formula & space group & system & theory & result & measured \\
\hline
orthorhombic GaZnHfMg & Pmmm, orthorhombic & (010)-plane biaxial strain: +2.25% & r2SCAN+SOC & calculated band-gap energy 0.00 eV & - \\
cubic Zn$_{3}$MgTe$_{4}$ & P$\bar{4}$3m, cubic & (110)-plane biaxial strain: +1.5% & GW (G₀W₀@PBE) & calculated direct gap E$_{g}$,dir 2.032 eV & unstrained Zn3MgTe4 (alloy, F-43m): band gap = 2.4 eV (UV-vis-NIR transmittance) \\